r²SCAN gives TiGe5 (P21/m) a mean atomic volume of 19.4 A^3/atom.

r2SCAN+U+rVV10 predicts that MnFe2O4 (P3m1) has a B_0 of 121 GPa. As measured, MnFe2O4 (spinel, Fd-3m) has a bulk modulus of 185 GPa.

r2SCAN+rVV10 gives GeMoO5 (C2/c) (no spin) a mean atomic volume of 13.3 A^3/atom.

r2SCAN+rVV10 gives Pt4CuSb3 (Pbam) a mass per unit volume of 13.73 g/cm³, a ΔE vs. competing phases of 207 meV atom⁻¹, a cohesive energy of 4.79 eV per atom and a N(E_F) of 0.48 per eV per atom.

r²SCAN predicts that V4Mn4C (P4/mmm) has a formation enthalpy of -0.26 eV per atom.

r2SCAN+U predicts that CuMoF5 (P-1) has a shear elastic modulus of 26 GPa and a Young's modulus E of 65 GPa.

r²SCAN predicts that CsBeVS3 (P63/mmc) has a largest atom-resolved magnetic moment of 1.69 μB, a magnetization of 0.00 T and a FM stabilisation energy against the most favourable competing order of -33 meV per magnetic atom.

r2SCAN+rVV10 gives Pb2SbF (R-3m) a mass per unit volume of 9.07 g/cm³, a ΔE vs. competing phases of 120 meV atom⁻¹, a cohesive energy of 3.35 eV per atom and a N(E_F) of 0.05 per eV per atom.

r2SCAN+rVV10 predicts that Co3In3P4 (P21/m) (remark: the magnetic order is undecided) has a net magnetization of 0.00 μB per atom.

r²SCAN predicts that TiNbCrMnNi (P4mm) has a mass per unit volume of 7.38 g/cm³, a ΔE vs. competing phases of 73 meV atom⁻¹, a cohesive energy of 4.60 eV per atom and a N(E_F) of 0.66 per eV per atom.

r²SCAN gives Sc3ZrN (Pm-3m) a mass per unit volume of 4.17 g/cm³, a ΔE vs. competing phases of 202 meV atom⁻¹, a cohesive energy of 5.20 eV per atom and a N(E_F) of 0.42 per eV per atom.

r²SCAN gives BaTi2PdAs4 (P-1) a formation enthalpy of -0.94 eV per atom.

r²SCAN predicts that FePtSi2 (Pmn21) has a mass per unit volume of 9.39 g/cm³, a cohesive energy of 5.36 eV per atom and a N(E_F) of 0.248 per eV per atom.

r2SCAN+rVV10 predicts that BiRuF7 (P21/c) has a mean atomic volume of 14.0 A^3/atom.

r2SCAN+rVV10 predicts that RhMo2Te4 (P-1) has a formation enthalpy of -0.34 eV per atom.

r²SCAN gives Pd3Te (I-4) a mass per unit volume of 10.66 g/cm³, a ΔE vs. competing phases of 35 meV atom⁻¹, a cohesive energy of 3.88 eV per atom and a N(E_F) of 0.35 per eV per atom.

r²SCAN predicts that Sc2WO5 (P21/c) has a net magnetization of 0.00 μB per atom.

r²SCAN gives NbPSe (Immm) a mean atomic volume of 17.6 A^3/atom. In experiments on it, the volume is 17.15 Å³/atom (diffraction).

r2SCAN+rVV10 predicts that MgZrTe3 (Pnma) has a mean atomic volume of 33.4 A^3/atom.

r2SCAN+rVV10 predicts that Ti3AlP4 (P-3m1) has a net magnetization of 0.00 μB per atom.

r2SCAN+U predicts that NiFe3O5F (C2) has a mass per unit volume of 5.26 g/cm³ and a ΔE vs. competing phases of 29 meV atom⁻¹.

r2SCAN+rVV10 gives Hf2SnO6 (P21/c) a theoretical minimum direct energy gap of 4.07 eV.

r²SCAN predicts that Fe2Ni5Cu (P4/mmm) has a largest atom-resolved magnetic moment of 3.19 μB, a magnetization of 1.29 T, a magnitude of the spin polarisation of the Fermi-level density of states of 49 % and a FM stabilisation energy against the most favourable competing order of 74 meV per magnetic atom.

r2SCAN+rVV10 predicts that MgTiTe (P4/nmm) has a mean atomic volume of 22.9 A^3/atom.

r2SCAN+U predicts that Mn3PdF8 (P2) has a largest atom-resolved magnetic moment of 4.24 μB, a magnetization of 0.22 T and a FM stabilisation energy against the most favourable competing order of -51 meV per magnetic atom.

r²SCAN gives In2RuO5 (C2/c) a formation enthalpy of -1.51 eV per atom.

r²SCAN gives YBiO4 (P21/c) a net magnetization of 0.00 μB per atom.

GGA-PBEsol predicts that CaTi2V2N5 (C2/m) has a shear elastic modulus of 147 GPa and a Young's modulus E of 367 GPa.

r2SCAN+rVV10 predicts that a (001) slab of KMn2AsTe (I4mm) (remark: may be polar) has a surface energy per unit area of 0.42 J/m^2.

r2SCAN, harmonic gives SrO2 (P1) a softest optical mode frequency at the Γ point (r2SCAN, negative for an unstable mode) of 49 cm^-1, a r2SCAN frequency of the highest-lying Γ phonon before the LO-TO correction of 1062 cm^-1, a softest cell-doubling zone-boundary phonon in r2SCAN (imaginary frequencies given as negative) of 21 cm^-1, a most negative vibrational frequency with the r2SCAN meta-GGA (0 if all frequencies are real) of 0 cm^-1, a r²SCAN maximum phonon frequency ω_max of 1067 cm^-1 and an average phonon frequency (r2SCAN) of 291 cm^-1. In experiments on SrO2 (I4/mmm), the highest zone-centre phonon is 865 cm⁻¹ (powder, Raman).

r²SCAN gives CoIr (P63/mmc) a formation enthalpy of 0.03 eV per atom.

r²SCAN predicts that Mg3ScAlN4 (Pnnm) has a mean atomic volume of 12.0 A^3/atom.